C20H18N4 (P-1): calculated and measured properties

### Volume
| source | value | notes |
|---|---|---|
| r²SCAN+D3(BJ) | 9.284 Å³/atom | calculated |
| PET-MAD-S 1.6+D3(BJ) (machine-learned potential) | 9.433 Å³/atom | calculated |
| LDA | 8.532 Å³/atom | calculated |
| BEEF-vdW | 10.42 Å³/atom | calculated |
| rVV10 | 9.308 Å³/atom | calculated |
| r²SCAN+rVV10 | 9.23 Å³/atom | calculated |
| lab | 9.88 Å³/atom | 296 K, diffraction |